DFT results

When orthorhombic Al6NiRhCo4 (No. 44) is calculated with HSE06, the net spin moment is 0.29 μB/atom. We ran r2SCAN on tetragonal Ga5RuU (No. 123) (+2.4% uniaxial strain along [001]) and found that its net spin moment is 0.00 μB/atom. When KTmO2 (R-3m) is calculated with HSE06, the net spin moment is 0.50 μB/atom. When orthorhombic Ni6PdPt2Fe3 (No. 25) is calculated with N12, the net spin moment is 1.10 μB/atom. When hexagonal VTe2 (No. 186) (+1.5% biaxial strain in the (0001) plane) is calculated with BEEF-vdW (remark: doubtful), the net spin moment is 0.40 μB/atom. When orthorhombic Pt3Co (No. 59) is calculated with PBEsol, the net spin moment is 0.78 μB/atom. Experiment gives Co0.25Pt0.75 (Pm-3m) a saturation moment per atom of 0.7 μB. We ran HSE06 on tetragonal Ni4PtPd2Mn (No. 123) and found that its net spin moment is 1.05 μB/atom. We ran optB88-vdW on trigonal Co5Ir2Pt3 (No. 156) and found that its net spin moment is 0.92 μB/atom.